DFT results

- Cs2Na2PoTe (#74): DFT (PBEsol) calculated band gap 1.67 eV
- HfPdCuSi2 (#119): DFT (r2SCAN) calculated band gap 0.00 eV
- Nb2CSi (Pmn21): DFT (r2SCAN) volume 14.4 Å³/atom
- ordered PdIn0.5Al0.5 (#123): DFT (r2SCAN) volume 15.8 Å³/atom
- MnRhPtAl (F-43m), on the lattice of MnCoPtAl: MACE-MPA-0 (machine-learned potential) (remark: without LO-TO splitting) highest zone-center phonon frequency 314 cm-1
- cesium strontium chloride (CsSrCl3) (#127): DFT-LDA volume 32.4 Å³/atom
- BS (Fmm2): HSE06+D3 calculated smallest direct gap 4.275 eV
- Pb4HgTeSe4 (#87): DFT (PBEsol) bulk modulus 52 GPa
- VNi2 (#63): DFT (PBEsol) volume 11.1 Å³/atom; vs experiment: VNi2 (Immm): volume 11.57 Å³/atom (diffraction)
- AgCs2GaF6 (#164): r²SCAN+SOC mean electron effective mass 0.59 m_e
- alpha-tantalum hemicarbide (#164), sheared by +3.6% between the [11-20] and [1-100] axes: DFT (PBEsol) lowest optical phonon at the zone centre (negative if imaginary) 120.0 cm⁻¹
- Co4P4SeS3 (R3): DSH calculated smallest direct gap 2.503 eV
- IGZO (InGaZnO4) (#160), -1% axial strain in the [0001] direction: DFT (r2SCAN) (remark: without LO-TO splitting) highest zone-center phonon frequency 658 cm-1
- dimolybdenum nitride (Mo2N) (#162), at the lattice parameters of Ta2N: hybrid DFT (HSE06) density of states within about 0.2 eV of the Fermi level 0.493 states/eV per atom
- TiRhNiAl (F-43m): BEEF-vdW density of states within about 0.2 eV of the Fermi level 0.921 states/eV per atom, mean Fermi velocity 2.638 10⁵ m/s, shear modulus (Hill average) 42.98 GPa, Young's modulus (Hill average) 119.1 GPa, elastic constant C11 189.7 GPa, elastic constant C12 164.6 GPa
- titanium disulfide (TiS2) (#8): rVV10 volume 19.6 Å³/atom; vs experiment: TiS2 (C2/m): volume 39.12 Å³/atom (diffraction)
- Au4Ag (#139): WC density of states within about 0.2 eV of the Fermi level 0.311 states/eV per atom
- Ga2Al2N3As (#35): M11-L calculated smallest direct gap 0.437 eV
- 1T-ZrTe2 (P-3m1), +2% uniaxial strain along [11-20]: HSE06+D3(BJ) density of states within about 0.2 eV of the Fermi level 0.199 states/eV per atom, mean Fermi velocity 5.056 10⁵ m/s, energy relative to the unstrained cell 2.526 meV/atom, uniaxial stress, positive in tension 1.524 GPa
- ordered In0.5Ga0.5Se (#156), P = 2 GPa: DFT-LDA volume 24.4 Å³/atom
- Fr2NbSeCl5 (#107): hybrid DFT (HSE06) mean electron effective mass 2.45 m_e
- rock salt tin arsenide, P = 4 GPa: PET-OMAD-S (machine-learned potential) bulk modulus 87 GPa
- Na3Au2I (#123): SevenNet-0 (machine-learned potential) bulk modulus 23 GPa
- Ga5AlP2As4 (#146), +2.4% axial strain in the [1-100] direction: DFT-LDA volume 21.8 Å³/atom
- BaMoSe4 (#88): HSE06@PBE calculated band gap 1.40 eV
- Ta2NbIrNi2 (#107): DFT (r2SCAN) volume 14.7 Å³/atom
- rock-salt ZnO (Fm-3m), -1.5% uniaxial strain along [001]: PET-MAD-S 1.6 (machine-learned potential) energy relative to the unstrained cell 0.983 meV/atom, uniaxial stress, positive in tension -2.257 GPa
- CdSiPAs (I212121): DFT-LDA formation energy -0.14 eV/atom
- Sn2Ge2S3Se (#8): DFT (r2SCAN) (remark: doubtful: it relaxed to a cell whose proportions differ from the given one's by over 8%) calculated band gap 0.36 eV
- Hf3Se4Te2 (#12), (100)-plane biaxial strain: -1.5%: rVV10 (remark: without LO-TO splitting) highest zone-center phonon frequency 201 cm-1
- SrMg6In2 (#123): DFT (r2SCAN) density of states within about 0.2 eV of the Fermi level 0.383 states/eV per atom
- NaHgI3 (C2/m): PET-OMat-S (machine-learned potential) formation energy -0.80 eV/atom